First-principles data

We ran r2SCAN+rVV10 on Li2CuAlP2 (space group I-42d) and found that its mean atomic volume is 15 Å³/atom.
When Li4Co5O10 (space group R-3m) is calculated with r2SCAN (remark: the magnetic order is undecided), the net magnetic moment μ is 0.0 Bohr magnetons per atom.
When NaNiF4 (space group Cmc21) is calculated with HSE06, the computed smallest valence-to-conduction band separation at the same k-point is 2.66 eV and the crystal density is 3.55 g/cm3.
We ran r2SCAN on Mn2RhHg (space group I4/mmm) and found that its net magnetic moment μ is 0.0 Bohr magnetons per atom.
When Ba3CuCoVO8 (space group Cm) is calculated with r2SCAN, the crystal density is 5.50 g/cm3, the energy relative to competing phases is 84 meV/atom and the cohesive energy is 5.38 eV per atom.
We ran r2SCAN on PdPb (space group Pm-3m) and found that its heat of formation is -0.2 eV per atom.
We ran r2SCAN on Ba2PtN2 (space group I4/mmm) and found that its max. atomic moment is 0.49 Bohr magnetons and its magnetisation μ0M is 0.00 T.
In experiments on KMoF6 (P-4c2), the formation enthalpy is -2075 kJ/mol (298 K, alkaline hypochlorite hydrolysis calorimetry). When KMoF6 (space group P4_2/mcm) is calculated with r2SCAN+U, the heat of formation is -2.9 eV per atom.
We ran r2SCAN on TmAlSi (space group Cmcm) (remark: 4f moments left out) and found that its net magnetic moment μ is 0.0 Bohr magnetons per atom.
We ran r2SCAN on Cs2PdH2 (space group I4/mmm) and found that its heat of formation is -0.3 eV per atom.
When LaHfSbO6 (space group P-31c) is calculated with PBE, the crystal density is 6.69 g/cm3, the energy relative to competing phases is 26 meV/atom and the cohesive energy is 6.25 eV per atom.
When KNbW2Se6 (space group P-62m) is calculated with HSE06, the computed smallest valence-to-conduction band separation at the same k-point is 1.59 eV.